Simulation summary

cubic FeCo (space group Pm-3m), (110) face, 7.8 Å thin film; revPBE (remark: doubtful: it includes the strain energy of another functional's geometry); γ_surf 2.63 J m-2
Y2AlN3 (space group Immm); PBEsol; average volume per atom 12.5 Å3/atom
beta-GaAlO₃, (100) face, 11.8 Å thin film; LDA; theoretical minimum direct band gap 2.832 eV; vs experimental value: GaAlO3 (alloy, R-3c): band gap = 6.45 eV (film, XPS energy-loss onset)
trigonal Sn₃SSe₅ (space group P31m), free-standing 2D crystal, 1L; r2SCAN+D3(BJ); theoretical minimum direct band gap 1.556 eV; vs experimental value: bulk Sn3SSe5 (alloy, P-3m1): optical gap = 1.41 eV (300 K, piezoreflectance)
monoclinic Zr₃Hf₂CN₄ (space group Cm), neutral V_{N} defect (site 2 of 4), 30-atom simulation cell; LDA; density of states within about 0.4 eV of the Fermi energy 0.299 states/eV per atom
tetragonal WSi₂, (110) face, 13.6 Å thin film; LDA; work function φ 4.44 eV; vs experimental value: WSi2 (I4/mmm): work function = 4.7 eV (300 K)
monoclinic Sb₂BiBrI₂ (space group P2₁); PBE (remark: without LO-TO splitting); maximum zone-center phonon frequency (no LO-TO splitting) 149 cm⁻¹
K (space group Im-3m), (110) surface, 11.1 Å film; PBEsol; vertical distance between the film's topmost and bottommost nuclei 7.344 angstrom
hexagonal HfN (space group P6₃/mmc), neutral Nᵢ defect, 36-atom simulation cell; PBEsol; density of states within about 0.4 eV of the Fermi energy 0.222 states/eV per atom
rhombohedral GaCuPCl (space group R3m); SevenNet-l3i5+D3(BJ) (machine-learned potential); bulk modulus 62 GPa
orthorhombic Sn₈AuPd (space group C222), (010) face, 5.8 Å thin film; vdW-DF-cx (remark: doubtful); density of states within about 0.2 eV of the Fermi energy 0.186 states/eV per atom
HfTiO4 (space group P21/m), neutral H interstitial, 24-atom cell; PBE; total spin magnetic moment of the cell 1 μ_B; largest atomic spin magnetic moment 0.311 μ_B
TaNb4N5 (space group P-6m2), C substituting for N (site 1 of 3), 1 in 20; r2SCAN (remark: doubtful: it includes the strain energy of another functional's geometry); substitution energy E_sub 1.83 eV
rhombohedral CrAgS₂ (space group R3m), (11-20) face, 6.9 Å thin film; PBEsol; net magnetic moment μ 0.75 μB per atom
WHfSe4 (space group Cm); r2SCAN+D3(BJ); mean spacing of neighbouring layers 6.447 angstrom
phenacite-type Ge₃N₄, (0001) face, 7.7 Å thin film; HSE06; E_vac − E_VBM 6.77 eV
triclinic ordered AlAs₀.₅Sb₀.₅ (space group P1); B3LYP; theoretical largest Eg near the Fermi energy 1.628 eV; theoretical gap between the highest occupied and lowest unoccupied levels 1.628 eV
AlB3N2As2 (space group Imm2); PBE; average volume per atom 16.3 Å3/atom
monoclinic Mo₃S₄SeTe (space group Cm); PBEsol; CBM effective mass 0.64 m0
tetragonal ordered Zr₀.₂₅Ti₀.₇₅N (space group P4/mmm); MACE-MPA-0 (machine-learned potential); formation enthalpy -1.72 eV per atom
HfTa2Nb2C5 (space group Cm), neutral C vacancy (next to 3 Nb and 3 Ta), 30-atom cell, from the pure elements; r2SCAN; energy of formation 0.13 eV
tetragonal InScLi₂O₄ (space group I-4m2); r2SCAN; theoretical largest Eg near the Fermi energy 3.657 eV; theoretical gap between the highest occupied and lowest unoccupied levels 3.657 eV
cubic B₄AsN₃ (space group P-43m); PBEsol; bulk modulus 269 GPa
monoclinic SnInAg₂ (space group P2₁/m), (010) face, 9.8 Å thin film; PBEsol; average nearest-neighbor distance 2.865 angstrom; vertical distance between the film's topmost and bottommost nuclei 7.839 angstrom; separation of the closest pair of atoms 2.815 angstrom
AlNi (space group P4/mmm); PBE (remark: doubtful); bulk modulus 159 GPa; vs experimental value: AlNi (Pm-3m): bulk modulus = 166 GPa
tetragonal Al (space group I4/mmm); AM05; density of states within about 0.4 eV of the Fermi energy 0.389 states/eV per atom; ω_max(Γ) of the simulation cell 342.7 cm⁻¹; ħω_p (directional average) 12.34 eV; basal-plane Drude plasma energy ħω_p 12.29 eV; c-axis unscreened plasma energy 12.44 eV; mean ρ0 × λ over crystal directions 5.111 10⁻¹⁶ Ω m²; vs experimental value: Al (Fm-3m): plasma energy = 12.5 eV (Drude fit to optical data), plasma energy = 12.3 eV (Drude fit to optical data), plasma energy = 15 eV, product of resistivity and mean free path = 7.6 10⁻¹⁶ Ω m² (single crystal, by Fuchs' model, residual resistivity against thickness)
cubic ordered AgBr₀.₇₅Cl₀.₂₅ (space group Pm-3m); PBE; ω_max(Γ) of the simulation cell 125.4 cm⁻¹; formation energy referenced to the Fm-3m phases of AgCl and AgBr 3.094 meV/atom
monoclinic Sn₃S₂Se₄ (space group C2/m), free-standing 2D crystal, N = 2 layers; r2SCAN; CBM depth below vacuum 5.24 eV
tetragonal ordered InAs₀.₈Sb₀.₂ (space group I-4m2), (100) face, 8.8 Å thin film; MACE-MPA-0 (machine-learned potential); γ_surf 0.43 J m-2
orthorhombic NbTaLi₂O₆ (space group Amm2); PBEsol; hole effective mass (harmonic mean over directions) 3.106 m0
LaPd2In (space group P63/mmc), Lu substituting for La, 1 in 8; r2SCAN; density of states within about 0.4 eV of the Fermi energy 0.498 states/eV per atom
monoclinic Cu₃InSc₂O₆ (space group C2/m); LDA+U; CBM effective mass 0.60 m0